Calculated properties

ordered Mg$_{0.2}$Zn$_{0.8}$Se (space group R3m) / DFT (r2SCAN) (remark: without LO-TO splitting) / top zone-centre optical mode: 326 cm⁻¹
ordered GaP$_{0.5}$As$_{0.25}$Sb$_{0.25}$ (space group I-4) / hybrid DFT (HSE06) / calculated min. direct gap: 1.496 eV
FePtNi$_{10}$ (space group C2/m), uniaxial strain ε = -1.6% along [010] / DFT-PBEsol / calculated band gap E$_g$: 0.0 eV
Mg$_2$Au$_3$Sb (space group P-3m1) / optPBE-vdW / formation energy from the elements: -0.4 eV/atom
L12 TaIr$_3$ / vdW-DF3-opt2 / average DOS within approximately ±0.2 eV of the Fermi level: 0.371 states/eV per atom / average band velocity magnitude at E$_F$: 6.146 10⁵ m/s
monoclinic Cu$_2$SiS$_3$ (space group Cc) / PBE0 / calculated band gap E$_g$: 3.2 eV [measured: band gap 2.56 eV (powder)]
La$_6$ZnGaIn$_4$ (space group I4/mmm) / hybrid DFT (HSE06) / cell volume per atom: 30 A^3/atom
silicon-III, at a pressure of 4.5 GPa / DFT-PBEsol (remark: without LO-TO splitting) / top zone-centre optical mode: 492 cm⁻¹ [measured: Si (diamond cubic, Fd-3m) at ambient pressure: highest zone-centre phonon 520.4 cm⁻¹ (Raman spectroscopy)]
TaNb$_2$Si$_2$ (space group P4/mbm) / DFT (LDA) / formation energy from the elements: -0.7 eV/atom
B$_8$P$_5$Sb$_3$ (space group Pm) / DFT-PBEsol (remark: doubtful: the gap is so narrow that the bands may be crossed or inverted) / calculated band gap E$_g$: 0.1 eV
K$_2$YScTe$_4$ (space group P2/m) / DFT (r2SCAN) / hole effective mass (harmonic mean over directions): 0.342 m₀
MgLaCu (space group P4/nmm) / DFT (r2SCAN) / formation energy from the elements: -0.1 eV/atom